At the DFT-PBEsol level, YPdZnGe2 (space group I-4m2, #119) shows a single-crystal elastic constant C33 of 190.6 GPa, a single-crystal elastic constant C44 of 57.77 GPa, a Poisson's ratio (Hill) of 0.305, an aggregate compressional wave velocity VP of 4.807 km s⁻¹, a transverse sound velocity vt of the polycrystalline aggregate of 2.546 km s⁻¹ and a θD from elastic constants of 325.9 K. According to DFT-PBEsol, Zr6AuP2 (space group P-62m, #189) has a single-crystal elastic constant C33 of 198.9 GPa, a single-crystal elastic constant C44 of 79.02 GPa, a Poisson's ratio (Hill) of 0.297, an aggregate compressional wave velocity VP of 5.417 km s⁻¹, a transverse sound velocity vt of the polycrystalline aggregate of 2.911 km s⁻¹ and a θD from elastic constants of 362.3 K. At the DFT-PBEsol level, Rb2KTcO4 (space group I-4, #82) shows a single-crystal elastic constant C33 of 26.87 GPa, a single-crystal elastic constant C44 of 10.34 GPa, a Poisson's ratio (Hill) of 0.333, an aggregate compressional wave velocity VP of 3.441 km s⁻¹, a transverse sound velocity vt of the polycrystalline aggregate of 1.720 km s⁻¹ and a θD from elastic constants of 212.0 K. According to DFT-PBEsol, YAlO3 (space group R32, #155) has a single-crystal elastic constant C33 of 229.4 GPa, a single-crystal elastic constant C44 of 75.29 GPa, a Poisson's ratio (Hill) of 0.313, an aggregate compressional wave velocity VP of 7.708 km s⁻¹, a transverse sound velocity vt of the polycrystalline aggregate of 4.024 km s⁻¹ and a θD from elastic constants of 597.0 K. In the lab, YAlO3 (Pnma) shows a longitudinal speed of sound of 8.127 km/s (isotropic value from measured K). In the lab, YAlO3 (perovskite structure, Pnma) shows a transverse speed of sound of 4.57 km/s (polycrystal). According to hybrid DFT (HSE06), Y4LiZn (space group P4/mmm, #123) has a single-crystal elastic constant C33 of 70.99 GPa, a single-crystal elastic constant C44 of 36.17 GPa, a Poisson's ratio (Hill) of 0.209, an aggregate compressional wave velocity VP of 4.413 km s⁻¹, a transverse sound velocity vt of the polycrystalline aggregate of 2.677 km s⁻¹ and a θD from elastic constants of 291.3 K. According to DFT-PBEsol, Ti4CP2N (space group P-3m1, #164) has a single-crystal elastic constant C33 of 383.6 GPa, a single-crystal elastic constant C44 of 193.1 GPa, a Poisson's ratio (Hill) of 0.246, an aggregate compressional wave velocity VP of 8.795 km s⁻¹, a transverse sound velocity vt of the polycrystalline aggregate of 5.102 km s⁻¹ and a θD from elastic constants of 735.5 K. At the hybrid DFT (HSE06) level, Ni8Al3B (space group P422, #89) shows a single-crystal elastic constant C33 of 220.7 GPa, a single-crystal elastic constant C44 of 33.03 GPa, a Poisson's ratio (Hill) of 0.372, an aggregate compressional wave velocity VP of 5.655 km s⁻¹, a transverse sound velocity vt of the polycrystalline aggregate of 2.556 km s⁻¹ and a θD from elastic constants of 384.7 K. According to DFT-PBEsol, Ta4NbCN4 (space group P3m1, #156) has a single-crystal elastic constant C33 of 844.4 GPa, a single-crystal elastic constant C44 of 215.9 GPa, a Poisson's ratio (Hill) of 0.223, an aggregate compressional wave velocity VP of 6.938 km s⁻¹, a transverse sound velocity vt of the polycrystalline aggregate of 4.145 km s⁻¹ and a θD from elastic constants of 618.8 K. According to DFT-PBEsol, BeCu2GeSe4 (space group I-42m, #121) has a single-crystal elastic constant C33 of 105.5 GPa, a single-crystal elastic constant C44 of 44.61 GPa, a Poisson's ratio (Hill) of 0.306, an aggregate compressional wave velocity VP of 4.608 km s⁻¹, a transverse sound velocity vt of the polycrystalline aggregate of 2.434 km s⁻¹ and a θD from elastic constants of 298.7 K. According to DFT-PBEsol, Rb2GaF5 (space group P4/mmm, #123) has a single-crystal elastic constant C33 of 94.90 GPa, a single-crystal elastic constant C44 of 11.58 GPa, a Poisson's ratio (Hill) of 0.269, an aggregate compressional wave velocity VP of 3.408 km s⁻¹, a transverse sound velocity vt of the polycrystalline aggregate of 1.917 km s⁻¹ and a θD from elastic constants of 239.2 K. According to DFT-PBEsol, NbMo5 (space group P4/mmm, #123) has a single-crystal elastic constant C33 of 468.4 GPa, a single-crystal elastic constant C44 of 98.68 GPa, a direction-averaged ωp of 7.802 eV, an intraband plasma frequency ωp (E ∥ ab) of 7.934 eV, a c-axis unscreened plasma energy of 7.533 eV and a bulk resistivity × MFP, directional mean of 7.024 10⁻¹⁶ Ω m². At the DFT-PBEsol level, Y4MoAl3 (space group I4/mmm, #139) shows a single-crystal elastic constant C33 of 106.4 GPa, a single-crystal elastic constant C44 of 56.33 GPa, a Poisson's ratio (Hill) of 0.277, an aggregate compressional wave velocity VP of 5.106 km s⁻¹, a transverse sound velocity vt of the polycrystalline aggregate of 2.835 km s⁻¹ and a θD from elastic constants of 333.8 K. According to DFT-PBEsol, Y3GeTe2 (space group P-3m1, #164) has a single-crystal elastic constant C33 of 95.02 GPa, a single-crystal elastic constant C44 of 55.11 GPa, a direction-averaged ωp of 3.931 eV, an intraband plasma frequency ωp (E ∥ ab) of 3.928 eV, a c-axis unscreened plasma energy of 3.938 eV and a bulk resistivity × MFP, directional mean of 22.72 10⁻¹⁶ Ω m². At the HSEsol level, LaCu2Si3 (space group P6/mmm, #191) shows a single-crystal elastic constant C33 of 244.5 GPa, a single-crystal elastic constant C44 of 50.39 GPa, a Poisson's ratio (Hill) of 0.301, an aggregate compressional wave velocity VP of 5.551 km s⁻¹, a transverse sound velocity vt of the polycrystalline aggregate of 2.959 km s⁻¹ and a θD from elastic constants of 392.1 K. According to DFT-PBEsol, CdB2GeO6 (space group R-3) has a single-crystal elastic constant C33 of 174.4 GPa, a single-crystal elastic constant C44 of 48.68 GPa, a Poisson's ratio (Hill) of 0.305, an aggregate compressional wave velocity VP of 7.019 km s⁻¹, a transverse sound velocity vt of the polycrystalline aggregate of 3.719 km s⁻¹ and a θD from elastic constants of 579.6 K. At the hybrid DFT (HSE06) level, CaOs2Al3 (space group P4/mmm, #123) shows a single-crystal elastic constant C33 of 142.7 GPa, a single-crystal elastic constant C44 of 84.97 GPa, a Poisson's ratio (Hill) of 0.217, an aggregate compressional wave velocity VP of 5.253 km s⁻¹, a transverse sound velocity vt of the polycrystalline aggregate of 3.158 km s⁻¹ and a θD from elastic constants of 408.4 K.